Computed values

At the r2SCAN+rVV10 level, ZrSe₂ (zirconium diselenide) (P3̄m1, #164) (3 GPa) shows a calculated band gap E_g of 0.21 eV. In experiments on ZrSe2 (C6 (CdI2 type), P-3m1) at ambient pressure, the optical gap is 1.2 eV (298 K). According to LAK, cubic strontium titanate (Pm3̄m, #221) (-1% uniaxial strain parallel to [001]) has a volume per atom of 12.2 A^3/atom. In the lab, unstrained SrTiO3 (Pm-3m) shows a volume of 11.85 Å³/atom (diffraction). According to mBJ, In₄PAs₂Sb (Pmm2, #25) (under biaxial strain of +2.4% in the (001) plane) has a calculated band gap E_g of 0.43 eV. At the PET-OMAD-S (machine-learned potential) level, YSc6InN8 (C2/m) (-1.5% biaxial strain in the (001) plane) shows an energy relative to the unstrained structure of 7.067 meV atom⁻¹ and a ⟨σ_∥⟩ (tension positive) of -6.617 GPa. According to DFT (PBEsol), Ba₂TiSnO₆ (P4/mmm, #123) has a volume per atom of 13.4 A^3/atom. According to DFT (PBEsol), In₃GaAl₂N₆ (P3m1, #156) has an average electron effective mass of 0.11 m₀. According to DFT (PBEsol), zinc-blende aluminum phosphide (F4̄3m, #216) (+1% equibiaxial strain in (110), other strain components zero) has a frequency of the lowest Γ-point optical mode (negative values denote imaginary frequencies) of 422.0 cm⁻¹, a direction-averaged optical dielectric constant of 8.357 and a long-wavelength index of refraction (isotropic average) of 2.891. Experiment gives unstrained AlP (F-43m) an electronic permittivity of 7.54. Experiment gives unstrained AlP (zincblende, F-43m) a refractive index of 3 (at 500 nm). According to DFT (PBEsol), ordered CdSe₀.₈Te₀.₂ (I4̄m2, #119) has a single-crystal elastic constant C13 of 44.04 GPa, a single-crystal elastic constant C33 of 60.37 GPa, a single-crystal elastic constant C44 of 20.94 GPa, a Poisson's ratio ν_H in the Hill approximation of 0.364, a longitudinal wave velocity of the polycrystalline aggregate of 3.504 km s⁻¹ and an isotropic aggregate V_S of 1.618 km s⁻¹. According to DFT (PBEsol), Co₅NiSi₃ (Amm2, #38) has a crystal density of 7.416 g/cm^3, an average nearest-neighbor distance of 2.248 angstrom, a unit-cell edge length a of 3.369 angstrom, a lattice parameter b of 10.11 angstrom, a c-axis lattice parameter of 5.757 angstrom and an avg. 1NN shell distance (Co site) of 2.452 angstrom. According to DFT (PBEsol), Cu₃In₂AlO₆ (C2/m, #12) (uniaxially strained by +2% along [100], zero transverse strain) has an average electron effective mass of 0.47 m₀. At the HSE03 level, BiNbC₂ (P6₃mc, #186) shows a calculated smallest valence-to-conduction band gap at the same k-point of 1.577 eV. According to Stillinger-Weber (force field), ordered Cd₀.₂Zn₀.₈Se (I4̄m2, #119) (under biaxial strain of -1% in the (100) plane) has an energy relative to the unstrained structure of 1.709 meV atom⁻¹ and a ⟨σ_∥⟩ (tension positive) of -1.147 GPa. At the DFT (PBE) level, HfWN₂ (P6̄m2, #187) shows a B_0 of 292 GPa. At the DFT (PBEsol) level, NbZr2TiSi8 (Amm2) shows a formation energy of -0.66 eV/atom. According to DFT-LDA, ordered GeSe₀.₅Te₀.₅ (R3̄m, #166) has a volume per atom of 23.2 A^3/atom. At the DFT-LDA level, half-Heusler ScNiBi shows a frequency of the lowest Γ-point optical mode (negative values denote imaginary frequencies) of 191.2 cm⁻¹.